Calculated properties

Formula, Symmetry, Case, Theory, Remark, Result, observed
monoclinic BaCaCu2AsP, No. 12, -, PBEsol, -, formation energy from the elements -0.82 eV/atom, -
orthorhombic LiSbS2, No. 62, -, HSE06+D3(BJ), -, bulk modulus 43 GPa, -
trigonal Ba3Au2Hg2As4, No. 164, -, PBEsol, -, C44 12.74 GPa; ν_VRH 0.319; longitudinal sound velocity vl (polycrystalline) 3.179 km s⁻¹; polycrystalline transverse sound velocity 1.639 km s⁻¹; ΘD (elastic) 182.9 K, -
tetragonal Mo2AlSb3, No. 115, -, HSE06, -, magnetic moment 0.29 μB per atom, -
MgHf2B6, P6/mmm, -, r²SCAN, -, electron-phonon resistivity at 300 K 9.1 μΩ-cm, -
KTlInTaSe4, I222, -, PBEsol, -, "lowest zone-centre optic mode frequency (negative when imaginary) 22.83 cm-1; orientationally averaged electronic relative permittivity εr,∞ 7.569; n∞ (orientational average) 2.751", -
Ag2ScF5, Immm, at 6 GPa, HSE06+BSE, -, Eb^exc of the direct-exciton ground state 1.274 eV, -
rock-salt ZnO, Fm-3m, -, HSE06, -, computed electronic band gap 2.52 eV, "ZnO (adamantine, P63mc): band gap = 3.3 eV (300 K)"
FrCsAgInCl6, F-43m, -, r²SCAN, -, static k value 8.4, -
monoclinic InGaBAlP4, No. 6, -, GFN1-xTB (tight binding), -, lowest zone-centre optic mode frequency (negative when imaginary) 25.75 cm-1, -
monoclinic Pb2HfTiO6, No. 8, -, SCAN+rVV10, -, reciprocal of the direction-averaged inverse hole effective mass 1.189 m0; mixing enthalpy with respect to Ima2 PbHfO3 and Ima2 PbTiO3 2.245 meV atom⁻¹, -
rhombohedral TiTa3Zr2N6, No. 155, -, PBEsol+DMFT, -, largest local d moment surviving at long times in the paramagnet 0.240 Bohr magnetons; highest instantaneous on-site magnetic moment of the d electrons 1.464 Bohr magnetons; mass enhancement factor 1.114, -
SrYRu2Ge2, P4mm, -, PET-OMAD-S (machine-learned potential), -, C44 32.65 GPa; ν_VRH 0.232; longitudinal sound velocity vl (polycrystalline) 4.124 km s⁻¹; polycrystalline transverse sound velocity 2.437 km s⁻¹; ΘD (elastic) 291.4 K, -
tetragonal CoIn2Cu, No. 123, -, HSE06, not the ground state; doubtful: it relaxed to a cell whose proportions differ from the given one's by over 8%, DOS near EF (about ±0.2 eV) 0.336 states/eV per atom; degree of spin polarisation around EF -24.69 %; maximum local spin moment 1.975 Bohr magnetons, -
tetragonal YAlO2S, No. 99, -, BLYP, doubtful, reciprocal of the direction-averaged inverse hole effective mass 0.854 m0, -
tetragonal B3N2As, No. 119, "ε_[110] = +2.25%, uniaxial", SCAN, -, elastic strain energy 5.847 meV atom⁻¹; uniaxial normal stress (compression negative) 10.55 GPa, -
tetragonal W8Hg, No. 139, fixed Ta8Hg cell, BLYP, -, computed electronic band gap 0.00 eV, -
tetragonal niobium(II) sulfide, No. 109, -, r2SCAN+SOC, -, DOS near EF (about ±0.2 eV) 0.545 states/eV per atom; average vF 4.686 10⁵ m/s, -
monoclinic LaCuSnS3, No. 11, (001) plane strained biaxially by -1%, PBEsol, -, "lowest zone-centre optic mode frequency (negative when imaginary) 42.71 cm-1; orientationally averaged electronic relative permittivity εr,∞ 9.594; n∞ (orientational average) 3.098", -
orthorhombic Hg2SeTe, No. 31, -, PBEsol, -, mean atomic volume 31.6 Å^3/atom, -
tetragonal Ta2MoZn, No. 123, -, HSEsol, doubtful, average vF 4.953 10⁵ m/s, -
rhombohedral YCuOS, No. 166, -, HSE06, doubtful: it includes the strain energy of another functional's geometry, formation energy from the elements -2.23 eV/atom, -
monoclinic Tl2PbBr2I2, No. 12, -, PBEsol, doubtful, reciprocal of the direction-averaged inverse hole effective mass 0.634 m0, -
infinite-layer SrCuO2, P4/mmm, +2.25% uniaxial strain along [100], PET-OMAD-S (machine-learned potential), without LO-TO splitting, maximum zone-center phonon frequency (no LO-TO splitting) 536 cm-1, "unstrained SrCuO2 (Cmcm): highest zone-centre phonon = 580 cm⁻¹ (single crystal, polarized far-infrared reflectivity fit)"
BeZnS2, P-4m2, +3% uniaxial strain along [001], DD-r2SCANH, -, computed electronic band gap 4.48 eV, -
Na2PbGeSe4, Cm, -, LC-ωPBE, -, computed electronic band gap 6.85 eV, -
orthorhombic TaTiMo2P4, No. 25, -, r2SCAN+SOC, -, formation energy from the elements -0.91 eV/atom, -
Mg2GeSiAs4, I-4, -, LDA, -, mean atomic volume 23.4 Å^3/atom, -
Cu2Sb-type MnGeAl, -, -, PBEsol+SOC, -, DOS near EF (about ±0.2 eV) 0.572 states/eV per atom, -
CH4, C2/c, at 2 GPa, rVV10, -, lowest zone-centre optic mode frequency (negative when imaginary) 92.52 cm-1, -
rhombohedral CaMgSe2, No. 166, -, WC, -, reciprocal of the direction-averaged inverse hole effective mass 0.387 m0, -
orthorhombic Ba3La, No. 65, -, PBEsol, -, bulk modulus 13 GPa, -